First-principles data

Calculations on Ba2BiAsO2Te3 (space group Cm) with DFT-PBEsol yield a computed energy band gap of 0.95 eV.

With HSE06+D3, we obtain for monoclinic C11H7N (space group P2_1, #4) (under 1.5 GPa pressure) a computed direct gap Eg,dir of 3.453 eV.

With DFT (LDA), we obtain for cubic LaPd4Ag (space group F-43m, #216) an E_form of -0.52 eV per atom.

Calculations on tetragonal CaVIrGe2 (space group I-4m2, #119) with DFT (r2SCAN) yield a net magnetization of 0.28 μ_B/atom.

With hybrid DFT (HSE06), we obtain for orthorhombic CuZnGa2 (space group Cmcm, #63) (-3% equibiaxial strain in (010), other strain components zero) a N(E) within ~0.2 eV of EF of 0.234 states/eV per atom, a strain-induced change in total energy of 16.94 meV per atom and an average in-plane stress (tensile positive) of -5.809 GPa.

With DFT-PBEsol, we obtain for orthorhombic Ca4PbBi2O2 (space group Pmm2, #25) (remark: without LO-TO splitting) a highest-frequency Γ mode without LO–TO splitting of 391 cm⁻¹.

Calculations on NiCu3Ru5 (space group Imm2) (+0.5% biaxial strain in the (001) plane) with DFT (r2SCAN) yield a lattice parameter along the a axis of 3.677 angstrom, a length of lattice vector b of 8.013 angstrom, a cell length c of 7.771 angstrom, a mass per unit volume of 10.95 g cm⁻³, a mean nearest-neighbor separation of 2.566 angstrom and a smallest first-neighbour distance of ruthenium of 2.561 angstrom.

Calculations on trigonal Cd2Zn2Se3Te (space group P3m1, #156) with PET-OMat-S (machine-learned potential) yield a bulk modulus B of 45 GPa.

With DFT-PBEsol, we obtain for orthorhombic Zr5Cr (space group Cmmm, #65) (remark: doubtful: it relaxed to a cell whose proportions differ from the given one's by over 8%) a N(E) within ~0.2 eV of EF of 1.321 states/eV per atom, a spin polarization near the Fermi level of -13.52 % and a highest spin moment of any atom of 0.395 Bohr magnetons.

With rVV10, we obtain for monoclinic C5RuSe5 (space group C2/c, #15) (under 8 GPa pressure) a computed direct gap Eg,dir of 0.505 eV.

Calculations on CaPt2GeSi (space group P4/nmm) with r²SCAN+rVV10 yield an E_form of -0.92 eV per atom.

Calculations on trigonal BaAl2Ti2O8 (space group P-3, #147) with G0W0+BSE yield a binding energy of the lowest Q = 0 exciton of 2.436 eV, an energy of the first bright exciton of 4.720 eV and a n(589 nm) with excitonic effects of 1.798.

With DFT-PBEsol, we obtain for hexagonal TiCoGe (space group P-62m, #189) (+0.8% [0001] uniaxial strain) a N(E) within ~0.2 eV of EF of 0.801 states/eV per atom, a spin polarization near the Fermi level of 2.99 %, a highest spin moment of any atom of 0.066 Bohr magnetons, a strain-induced change in total energy of 0.442 meV per atom and a uniaxial normal stress (compression negative) of 1.398 GPa.

Calculations on rhombohedral Cr3MnSe8 (space group R-3m, #166) (-3% biaxial strain parallel to (0001)) with vdW-DF2 yield a computed energy band gap of 0.00 eV.

Calculations on Ag2Bi2ZrO4Se2 (space group I4/mmm) with DFT-PBEsol yield a computed direct gap Eg,dir of 1.078 eV.

Calculations on tetragonal La2Ni4CuSi3 (space group P-4m2, #115) (-1.5% biaxial strain parallel to (110)) with DFT (r2SCAN) yield a strain perpendicular to the (110) plane of 2.224 %.

Calculations on trigonal MnZnS2 (space group P3m1, #156) (↑↓↑↓ spin stacking of (10-11) planes) with hybrid DFT (HSE06) yield a highest spin moment of any atom of 4.419 Bohr magnetons.

Calculations on tetragonal FePd5 (space group P4/mmm, #123) with DFT-PBEsol (remark: without LO-TO splitting) yield a highest-frequency Γ mode without LO–TO splitting of 264 cm⁻¹.

Calculations on rhombohedral Fe6InSi (space group R-3m, #166) (at the lattice parameters of Fe6AlSi) with DFT (r2SCAN) yield a mean nearest-neighbor separation of 2.348 angstrom and an average distance from the In site to its 14 nearest neighbors of 2.675 angstrom.

With evGW@r²SCAN, we obtain for monoclinic KLiCd3O4 (space group Cm, #8) a computed energy band gap of 2.20 eV.

Calculations on Y3Au2Al7 (space group R-3m) with DFT-PBEsol yield a cell volume per atom of 19.0 Å3/atom.

Calculations on trigonal BaAgAlF6 (space group P312, #149) with TPSS yield a threshold energy for strong absorption (10 per micrometer) of 6.603 eV, a spectral reflectance at 589 nm of 4.079 %, an index of refraction at 589 nm of 1.506, a k at 589 nm of 0.000, an index of refraction at 193 nm of 1.775 and a k at 193 nm of 0.080.

With optB88-vdW, we obtain for tetragonal YOBr (space group P4/nmm, #129) a computed direct gap Eg,dir of 4.298 eV.

With r²SCAN+rVV10, we obtain for monoclinic WMo2Te6 (space group C2/m, #12) (+2.4% biaxial strain parallel to (001)) a lattice parameter along the a axis of 15.03 angstrom, a length of lattice vector b of 3.596 angstrom, a cell length c of 10.65 angstrom, a mass per unit volume of 7.864 g cm⁻³, a mean nearest-neighbor separation of 2.685 angstrom and a smallest first-neighbour distance of molybdenum of 2.590 angstrom.

Calculations on BiFeO3 (space group R3c) with hybrid DFT (HSE06) (remark: not the ground state) yield a net magnetization of 1.00 μ_B/atom. In the lab, BiFeO3 (perovskite) shows a saturation moment per atom of 0.01 μB (in a saturating field, 5 K, weak ferromagnetism of canted antiferromagnet, epitaxial film, SQUID magnetometry).

Calculations on tetragonal ScIrPdB2 (space group I-4m2, #119) (at the lattice parameters of ScIrCoB2) with r²SCAN+SOC yield a computed energy band gap of 0.00 eV.

With hybrid DFT (HSE06), we obtain for monoclinic Pd3Au2Ga2 (space group C2/m, #12) an E_form of -0.51 eV per atom.

With DFT (r2SCAN), we obtain for monoclinic PtCoSn (space group C2/m, #12) (remark: doubtful: it includes the strain energy of another functional's geometry) an E_form of -0.11 eV per atom.

Calculations on orthorhombic Se (space group Cmme, #67) (under 4.5 GPa pressure) with optB88-vdW yield a N(E) within ~0.4 eV of EF of 0.569 states/eV per atom.

Calculations on γ-GaSe (space group R3m, #160) (under 3 GPa pressure) with r²SCAN+D3(BJ) yield a computed energy band gap of 1.16 eV. When GaSe (R3m) at ambient pressure is measured, the band gap is 2.0 eV.

With rSCAN, we obtain for V3SnO8 (space group P2) a N(E) within ~0.4 eV of EF of 0.286 states/eV per atom, a spin polarization near the Fermi level of 99.69 % and a highest spin moment of any atom of 1.167 Bohr magnetons.

With DFT (r2SCAN), we obtain for orthorhombic BiInO3 (space group Pna2_1, #33) (+1.6% [010] uniaxial strain) an effective mass of electrons of 0.93 m0.